1. LuYS$_3$ (space group R32): MACE-MPA-0 (machine-learned potential) bulk modulus 69 GPa
2. Sn$_8$PtPd (space group C222): GGA-PBEsol bulk modulus 71 GPa
3. TiZr$_3$N$_2$ (space group Amm2): GGA-PBE bulk modulus 179 GPa
4. Ir4Al3Ga (space group Im-3m): GGA-PBEsol bulk modulus 250 GPa
5. ZnCdSn$_2$O$_4$ (space group P4/mmm): MACE-MPA-0 (machine-learned potential) bulk modulus 103 GPa
6. face-centered cubic nickel: r2SCAN meta-GGA bulk modulus 219 GPa [measured: bulk modulus = 186 GPa (isothermal)]
7. chalcopyrite zinc germanium arsenide: r2SCAN meta-GGA bulk modulus 70 GPa
8. Al5InAs4Sb2 (space group C222): SevenNet-l3i5 (machine-learned potential) bulk modulus 58 GPa
9. B2 InY (space group Pm$\bar{3}$m): r2SCAN meta-GGA bulk modulus 61 GPa
10. In2AlGaO6 (space group R3): GGA-PBEsol bulk modulus 179 GPa
11. Pt$_6$NiCoSi$_8$ (space group Cm): PET-OMat-S (machine-learned potential) bulk modulus 176 GPa
12. Ge$_3$Si$_3$N$_8$ (space group Cc): MACE-MPA-0 (machine-learned potential) bulk modulus 183 GPa
13. rock salt hafnium carbide: SevenNet-0 (machine-learned potential) bulk modulus 257 GPa [measured: bulk modulus = 242 GPa (room-temperature experiment of Brown et al. 1966)]
14. Hg$_3$CdTe$_4$ (space group P$\bar{4}$3m): PET-MAD-S 1.6 (machine-learned potential) bulk modulus 38 GPa
15. SeS (space group C2): vdW-DF-cx bulk modulus 31 GPa
16. In$_6$AsP$_2$Sb$_3$ (space group P31m): r2SCAN meta-GGA bulk modulus 51 GPa
17. In$_2$SeS (space group Pmn2$_1$): GGA-PBEsol bulk modulus 33 GPa
18. In$_2$PSb (space group P3m1): GGA-PBE bulk modulus 44 GPa
19. Nb$_4$Ta$_2$CN$_2$ (space group C2): SevenNet-0 (machine-learned potential) bulk modulus 272 GPa
20. Al$_2$Ga$_3$PAs$_4$ (space group R3m): GGA-PBEsol bulk modulus 74 GPa
21. Mg4Si3GeN8 (space group P1): PET-MAD-S 1.6 (machine-learned potential) bulk modulus 168 GPa
22. Zr$_3$CN$_2$ (space group P$\bar{3}$m1): SevenNet-0 (machine-learned potential) bulk modulus 237 GPa
23. Ga$_4$Mo$_3$Ti$_3$ (space group Amm2): PET-OMAD-S (machine-learned potential) bulk modulus 166 GPa
24. SnIn$_2$Mg (space group Cmmm): GGA-PBEsol bulk modulus 46 GPa